DFT results

At the r2SCAN level, ZnAu2F8 (No. 14) shows a cell volume per atom of 14 Å³ per atom. In the lab, ZnAu2F8 (P21/c) shows a volume of 14.07 Å³/atom (diffraction).
At the r2SCAN level, AgCuCdSiSe4 (No. 82) shows a Frohlich constant for electrons of 0.280, an E_b (electron polaron) of 6.4 meV, an electron polaron mass of 0.11 m_e, a hole–LO-phonon Fröhlich coupling α_h of 0.679, a binding energy E_pol of a hole polaron of 16 meV and an effective mass of the hole polaron of 0.81 m_e.
At the HSE06 + SOC level, holes in shirokshinite (KNaMg2Si4O10F2) (remark: The holes are so heavy that they may hop rather than move in bands, which the calculation assumes) shows a S at carrier concentration 1e+18 cm⁻³ and T = 900 K of 851 uV/K, a S at carrier concentration 1e+19 cm⁻³ and T = 900 K of 652 uV/K, a S at carrier concentration 1e+20 cm⁻³ and T = 900 K of 454 uV/K and a S at carrier concentration 1e+21 cm⁻³ and T = 900 K of 260 uV/K.
At the r²SCAN+U level, MgNi2F6 (No. 162) shows a magnetic moment of 0.0 μ_B/atom.
According to r2SCAN, RbNaTiO3 (No. 15) has an ε_∞ of 3.20, an ε_ion of 6.71, a refr. index of 1.79, an optical birefringence of 0.227, a R (below E_g) of 0.080 and an electronic contribution to the polarizability of 9.00 Å³ per formula unit.
At the HSE06 + SOC level, n-type carriers in YAuSn (No. 186) shows a S at carrier concentration 1e+18 cm⁻³ and T = 900 K of -20 uV/K, a S at carrier concentration 1e+19 cm⁻³ and T = 900 K of -20 uV/K, a S at carrier concentration 1e+20 cm⁻³ and T = 900 K of -27 uV/K and a S at carrier concentration 1e+21 cm⁻³ and T = 900 K of -56 uV/K.
According to r2SCAN, TaP (tantalum phosphide) (No. 109) has a lattice vibrational free energy at 50 K of 48 meV atom⁻¹, a lattice vibrational free energy at 100 K of 46 meV atom⁻¹, a lattice vibrational free energy at 200 K of 34 meV atom⁻¹, a lattice vibrational free energy at 298 K of 13 meV atom⁻¹, a lattice vibrational free energy at 600 K of -91 meV atom⁻¹ and a lattice vibrational free energy at 1000 K of -287 meV atom⁻¹.
At the r2SCAN level, SrNi2Ge2 (No. 139) shows an a-axis plasma energy of 5.4 eV and a plasma energy along the c axis of 4.7 eV.